First-principles data

When ordered Ta1.5Nb1.5Sn (R32) is calculated with r2SCAN, the computed electronic band gap is 0.00 eV. When Li2MgTa2Nb2O8 (Pm) is calculated with r2SCAN, the r2SCAN high-frequency relative permittivity is 7.84. When the palladium platinum sulfide PdPt3S4 (P42/m) is calculated with r2SCAN, the net spin moment is 0.00 μB/atom. When the strontium zinc oxide SrZnO2 (I-4m2) is calculated with r2SCAN, the computed direct band gap is 3.11 eV. Measurements on SrZnO2 (Pnma) find a band gap of 3.95 eV (nanostructure, optical absorption edge). When SrSnIr2O6 (C2/m) is calculated with HSE06, the computed electronic band gap is 3.08 eV. We ran HSE06 on ordered Ba0.5Sr1.5ScGaO5 (P21) and found that its HSE06 lattice thermal conductivity in the a direction at 300 K from the phonon BTE is 2.52 W/m-K, its HSE06-BTE κ_l ∥ b at 300 K is 2.59 W/m-K, its lattice thermal conductivity along the c axis at 300 K (BTE, HSE06) is 2.08 W/m-K, its phonon mean free path at 50% cumulative lattice thermal conductivity at 300 K (BTE, HSE06) is 31.4 nm, its isotopically pure mean κ_L at 300 K (HSE06, BTE) is 2.40 W/m-K and its HSE06-BTE ratio of four-phonon to total scattering for heat-conducting modes at T = 300 K is 9.2 %. We ran r2SCAN on Ba12Hf6Zr5TiO36 (C2/m) and found that its static k value is 63.5. When a (114)-oriented surface of ordered Ge0.5Si0.5S2 (P-4m2) is calculated with r2SCAN+rVV10, the surface energy is 0.47 J/m2.